{"compound": "MnTe", "space_group": "P63/mmc", "system": "+1% biaxial strain in the (0001) plane", "method": "DFT (PBEsol)", "lattice constant a [Å]": 4.011, "density [g/cm³]": 7.089, "mean distance to the nearest neighbour [Å]": 2.778, "shortest distance from Mn to its first shell of neighbours [Å]": 2.778, "strain normal to the (0001) plane [%]": -0.811, "experimental value": "unstrained MnTe (NiAs type, P63/mmc): a = 4.12, c = 6.7 Å (composition may deviate from nominal); unstrained MnTe (hexagonal, P63/mmc): density 6 g/cm³ (298 K)"}
{"compound": "SnCdO2 (tin cadmium oxide)", "space_group": "Cm, no. 8", "system": "biaxially strained by -1% in the (010) plane", "method": "rev-vdW-DF2", "lattice constant a [Å]": 4.702, "lattice constant b [Å]": 4.670, "lattice constant c [Å]": 11.25, "density [g/cm³]": 7.085, "mean distance to the nearest neighbour [Å]": 2.251, "shortest distance from Sn to its first shell of neighbours [Å]": 2.165}
{"compound": "crednerite (CuMnO2)", "method": "DFT (PBEsol)", "lattice constant a [Å]": 5.527, "lattice constant b [Å]": 2.875, "lattice constant c [Å]": 5.841, "density [g/cm³]": 5.537, "mean distance to the nearest neighbour [Å]": 1.847, "β of the conventional cell [°]": 103.6, "experimental value": "a = 5.592, b = 2.883, c = 5.892 Å (on the paper's own axes), density 5.34 g/cm³ (crednerite)"}
{"compound": "Au-Cu-Sn-Bi compound AuCuSnBi", "space_group": "P3m1, no. 156", "method": "DFT (PBEsol)", "lattice constant a [Å]": 4.365, "lattice constant c [Å]": 5.268, "density [g/cm³]": 11.24, "mean distance to the nearest neighbour [Å]": 2.688}